Computed values

Formula; Space group; System; Theory; Remark; Result; experiment
Ca2Rh3Pt; R-3m; Sr substituting for Ca, 1 in 8; PBEsol; -; near-Fermi-level density of states (DOS, window half-width ≈ 0.4 eV) 0.855 states/eV per atom; -
hafnium manganese vanadium nitride (Hf₆MnVN₂); #38; -; SevenNet-0 (machine-learned potential); -; θD from elastic constants 231.3 K; -
MAX-phase Ti₂GaC; -; (112̄0) surface, 7.6 Å slab; HSE06; doubtful: it includes the strain energy of another functional's geometry; E_surf 2.65 J m-2; -
Mg₂Ga₂Al₃ intermetallic; #12; In atom occupying a Ga lattice site, 1/8 substitution; r2SCAN; -; substitution energy 0.59 eV; -
AgAu₅Zn₃Ga₆ intermetallic; #12; dopants far apart; HSE06; doubtful: it includes the strain energy of another functional's geometry; pairwise interaction energy ΔE_int (positive = repulsive) -0.008 eV; -
Ti₂MoCo intermetallic; #123; -; MS-PBEl; -; magnetic moment per atom 0.09 μB/atom; -
Ta4Ru; I4/m; (110) surface, 15.3 Å film; r2SCAN+D3(BJ)-ATM; -; near-Fermi-level density of states (DOS, window half-width ≈ 0.2 eV) 0.884 states/eV per atom; -
Y₇Sc₇Te₂Se₁₂; #1; close dopant pair; PET-MAD-S 1.6 (machine-learned potential); doubtful: the cell, or its vacuum, may be too small for this result; pairwise interaction energy ΔE_int (positive = repulsive) -0.032 eV; -
praseodymium silver antimonide (PrAgSb₂); #129; -; HSE12; -; "near-Fermi-level density of states (DOS, window half-width ≈ 0.2 eV) 0.695 states/eV per atom; spin polarization P close to the Fermi level 69.10 %; highest spin moment of any atom 2.227 Bohr magnetons"; ordered moment 2.95 μB (for Pr, 1.4 K, neutron powder diffraction)
Zr₂ZnGa₃ intermetallic; #166; Hf atom occupying a Zr lattice site, 1/8 substitution; PET-MAD-S 1.6 (machine-learned potential); -; substitution energy 0.41 eV; -
Sc₅SiSe₂S₂; #12; -; r2SCAN; -; "density 4.068 g/cm^3; avg. NN distance rNN 2.625 angstrom; unit cell dimension a 12.01 angstrom; unit cell dimension b 5.365 angstrom; c-axis length 8.480 angstrom; conventional unit-cell parameter β 134.8 °"; -
Ba₂Pt₂In intermetallic; #15; (100) surface, 10.1 Å slab; r2SCAN; -; "avg. NN distance rNN 2.883 angstrom; separation of the film's two opposite outermost atomic planes 8.771 angstrom; separation of the closest pair of atoms 2.719 angstrom"; -